DFT results

[PBEsol] Sc₂ZnSi (P4/mmm), at 6 GPa: volume = 16.5 Å³ per atom
[PBE] BaSrHfTiO₆ (Pmmm): volume = 13.5 Å³ per atom
[MACE-MPA-0 (machine-learned potential)] hexagonal cadmium selenide: volume = 30.3 Å³ per atom; vs experiment: volume = 28.05 Å³/atom (diffraction)
[r2SCAN] TaNbRu5Co (Immm): volume = 14.1 Å³ per atom
[MACE-MPA-0 (machine-learned potential)] AlF3 (Pm-3m): volume = 12.1 Å³ per atom; vs experiment: AlF3 (R-3c): volume = 10.92 Å³/atom (diffraction)
[PBEsol] TaRuIrCo (Pmmm), -1.5% biaxial strain in the (100) plane: volume = 13.4 Å³ per atom
[PBE] PbAgOF (P4/nmm): volume = 16.0 Å³ per atom
[PBEsol] β-tin-type indium(III) antimonide (I-4m2), +0.8% biaxial strain in the (001) plane: volume = 27.0 Å³ per atom; vs experiment: unstrained InSb (F-43m): volume = 34.12 Å³/atom (diffraction)
[PBEsol] Ga (Cmce), +0.5% biaxial strain in the (100) plane (remark: doubtful: the k-mesh, or the interpolation on it, may be too coarse): volume = 19.5 Å³ per atom; vs experiment: unstrained Ga (Cmce): volume = 19.47 Å³/atom (diffraction)
[PBEsol] MgFeO3 (R-3): volume = 9.5 Å³ per atom
[PBE] PtNi2GeSi2 (Pmm2), at 16 GPa: volume = 12.4 Å³ per atom
[r2SCAN] BiSbSe₃ (R3m): volume = 27.1 Å³ per atom